Computed values

r²SCAN gives Cu2FePd3 (space group P4/mmm) a V/N of 13.5 Å^3/atom. PET-OMat-S (machine-learned potential) predicts that GaPt2Zr2As (space group I-42d) has a V/N of 20.0 Å^3/atom. HISS gives Hg2PbSeTe2 (space group P3m1) a calculated energy band gap of 0.00 eV. GGA-PBEsol gives RuAl (space group P2/m) (remark: doubtful: it relaxed to a cell whose proportions differ from the given one's by over 8%) a V/N of 13.2 Å^3/atom. In experiments on RuAl (Pm-3m), the volume is 13.39 Å³/atom (diffraction). GFN1-xTB (tight binding) predicts that Ge5Si2C (space group Cmm2) has a V/N of 20.4 Å^3/atom. r²SCAN predicts that InB3AsBi3 (space group Amm2) has a V/N of 22.9 Å^3/atom. mBEEF gives SnAl4Pt (space group P4/mmm) (keeping the PtAl4Ge lattice) a D(E) averaged from about 0.2 eV below to about 0.2 eV above E_F of 0.214 states/eV per atom. MS1 gives CuKCl2 (space group I-42d) ((001) plane strained biaxially by +1.5%) a strain energy per atom of 1.355 meV/atom and an avg. in-plane stress (+ = tension) of 0.715 GPa. GGA-PBEsol gives Rh9Ta2Zr (space group P-3m1) (+2% [11-20] uniaxial strain, lateral dimensions fixed) a lowest q = 0 optical phonon frequency ν_opt (minus sign if imaginary) of 93.20 cm^-1. vdW-DF3-opt1 predicts that Be2C3 (space group Pnnm) has a calculated minimum direct band gap of 2.147 eV. GGA-PBEsol predicts that Al2B (space group P-3m1) has a ρ × λ parallel to the c axis of 8.326 10⁻¹⁶ Ω m². HSE12s predicts that PtNiIr10 (space group I4/mmm) has a calculated energy band gap of 0.00 eV.